{"formula": "Pt2ZnPb2", "sg": "No. 164", "xc": "PET-OMat-S (machine-learned potential)", "volume [Å³/atom]": 23}
{"formula": "Pd3PtNi6", "sg": "No. 8", "case": "Cm atomic arrangement with 36% mixed pairs", "xc": "r²SCAN+rVV10", "net moment [μB/atom]": 0.6}
{"formula": "AgF2", "sg": "No. 64", "xc": "optB88-vdW", "remark": "doubtful: a missing or small moment may come from starting with too little spin, or none", "density of states within about 0.2 eV of the Fermi level [states/eV per atom]": 0.695}
{"formula": "Sc2Pd4ZnIn", "sg": "No. 166", "case": "(11-20) biaxial strain, ε = +1.5%", "xc": "r2SCAN", "strain normal to the (11-20) plane [%]": -1.491}
{"formula": "C4H9PO4S", "sg": "No. 7", "case": "uniaxial strain ε = +3% along [001]", "xc": "r²SCAN0", "calculated smallest direct gap [eV]": 6.431}
{"formula": "LiGaSe2", "sg": "No. 115", "xc": "PBEsol+D3(BJ)", "mean electron mass [m_e]": 0.16}
{"formula": "YZn3Al2", "sg": "No. 65", "xc": "r2SCAN", "density of states within about 0.2 eV of the Fermi level [states/eV per atom]": 0.427}
{"formula": "BaAuAgGe2", "sg": "No. 119", "xc": "HSE06", "calculated band gap [eV]": 0.0}
{"formula": "PbSnO3", "sg": "C2/m", "lab value": "PbSnO3 (Fd-3m): band gap = 2.8 eV (powder, UV-vis diffuse reflectance)", "xc": "LDA", "calculated smallest direct gap [eV]": 2.179}
{"formula": "TiMnFePt", "sg": "No. 47", "case": "uniaxial strain ε = +1.2% along [001]", "xc": "PBEsol", "longest distance from Fe to its first shell of neighbours [Å]": 2.807, "mean transverse strain [%]": -0.406}
{"formula": "BeZn2SeTe2", "sg": "No. 156", "xc": "PBEsol", "elastic constant C13 [GPa]": 32.14, "elastic constant C33 [GPa]": 115.8, "elastic constant C44 [GPa]": 25.48, "Poisson's ratio (Hill average)": 0.282, "longitudinal speed of sound in a polycrystal [km/s]": 4.218, "transverse speed of sound in a polycrystal [km/s]": 2.326}
{"formula": "Ti2MoNi", "sg": "Fm-3m", "xc": "r2SCAN", "volume [Å³/atom]": 14}
{"formula": "alpha-B2O3", "sg": "No. 152", "case": "uniaxial strain ε = -1.5% along [0001]", "xc": "r2SCAN", "mean transverse strain [%]": 0.085}
{"formula": "H5NCl2", "sg": "No. 44", "case": "+1.8% shear deformation between [010] and [001]", "xc": "HLE17", "calculated band gap [eV]": 6.8}
{"formula": "Mn2CoPd3", "sg": "No. 65", "case": "same cell size and shape as Mn2CoNi3", "xc": "PBEsol+DMFT", "largest lasting moment of a d shell in the paramagnet [μB]": 3.122, "largest instantaneous moment of a d shell [μB]": 3.380}
{"formula": "TiWCN", "sg": "R3m", "xc": "r2SCAN", "density [g/cm³]": 10.60, "mean distance to the nearest neighbour [Å]": 2.129, "lattice constant a [Å]": 3.045, "lattice constant c [Å]": 15.08, "mean distance from the W site to its 6 nearest neighbours [Å]": 2.175}
{"formula": "SrRh2SiGe", "sg": "No. 107", "xc": "TM", "energy of formation [eV/atom]": -0.9}
{"formula": "paramontroseite VO2", "sg": "Pnma", "case": "-2.4% biaxial strain in the (010) plane", "lab value": "unstrained VO2 (monoclinic M1, P21/c): band gap = 0.6 eV", "xc": "vdW-DF-C09", "calculated band gap [eV]": 0.0}
{"formula": "Ba2IrCuAl4", "sg": "No. 38", "xc": "SOGGA", "density of states within about 0.2 eV of the Fermi level [states/eV per atom]": 0.562}
{"formula": "Pb3Hg5S8", "sg": "No. 156", "xc": "r2SCAN", "hole mass (harmonic mean over directions) [m_e]": 0.228}
{"formula": "Zr8Co3Cu", "sg": "C222", "xc": "PBEsol", "density of states within about 0.4 eV of the Fermi level [states/eV per atom]": 1.212}
{"formula": "C10H24Cu2N4O8", "sg": "No. 2", "case": "at 8 gigapascals", "xc": "MVS", "remark": "not the ground state", "largest spin moment on one atom [μB]": 0.002}
{"formula": "Y3Pd2Ga7", "sg": "No. 166", "xc": "MACE-MPA-0 (machine-learned potential)", "bulk modulus [GPa]": 79}
{"formula": "C7H10Se5", "sg": "No. 1", "xc": "r2SCAN", "remark": "doubtful", "mean electron mass [m_e]": 3.58}